compound	space group	theory	remark	V/N [Å^3/atom]	measured
Mg2ClBr3	P2/m	PBE+D3(BJ)	-	25.4	-
Cs2Pb2I5Br	I4/mmm	DFT (PBE)	-	50.8	-
TaWSi4	F222	DFT (PBEsol)	-	13.9	-
KNaLi2Te2	Pmma	SevenNet-l3i5 (machine-learned potential)	-	28.0	-
ScGaO3	C2/m	MACE-MPA-0+D3(BJ) (machine-learned potential)	-	11.9	-
GeSi3O8	Pmmm	SevenNet-l3i5 (machine-learned potential)	-	8.4	-
AgAuCu2Al8	C222	DFT (PBEsol)	-	16.0	-
PtSeS	P21/c	MACE-MPA-0 (machine-learned potential)	doubtful: it relaxed to a cell whose proportions differ from the given one's by over 8%	25.4	-
ZnGeAsP	I212121	DFT (LDA)	-	20.5	-
AsP	R3m	PBE+D3(BJ)	-	18.3	-
beta-ZrSi	Cmcm	PET-MAD-S 1.6 (machine-learned potential)	-	17.7	volume 17.49 Å³/atom (diffraction)
MgCdS2	Cm	PET-OMAD-S (machine-learned potential)	-	23.6	-